Calculated properties

crystal; symmetry; theory; remark; volume [Å³ per atom]; measured
RhPSe; P213; SevenNet-l3i5 (machine-learned potential); -; 17; -
Ge3O4; Pbam; DFT-r2SCAN; -; 13; -
In4Ir5Fe; P4/mmm; DFT-r2SCAN; -; 16; -
ScIn3Si4O14; R-3m; DFT-PBEsol; -; 9; -
TiHf2S4Se2; C2/m; HSE06+D3; -; 23; -
GaFe4W2V; Pmmm; DFT-PBEsol; -; 12; -
CuIn3; P21/m; PET-OMAD-S (machine-learned potential); doubtful; 21; -
SnC3Si12; Fmm2; DFT-PBEsol; -; 16; -
Sr2Ni4MgZn5; Cmmm; r²SCAN-L; -; 17; -
WO2 (tungsten dioxide); Fm-3m; DFT-PBEsol; -; 10; WO2 (P21/c): volume 11.09 Å³/atom (diffraction)
BrCl; Cmcm; PET-MAD-S 1.6+D3(BJ) (machine-learned potential); -; 28; -
Sn2AuPtSr; P4/nmm; PET-OMAD-S (machine-learned potential); -; 23; -
V4Ga3InO16; C2; DFT-r2SCAN; -; 10; -
Ga2Te5 (digallium pentatelluride); C2/m; r²SCAN+D4; -; 32; -
Al2Ti; P6_3/mmc; DFT-PBEsol; -; 16; Al2Ti (Cmmm): volume 16.09 Å³/atom (diffraction)
W3Co2Al3; P-62m; EAM (force field); -; 16; -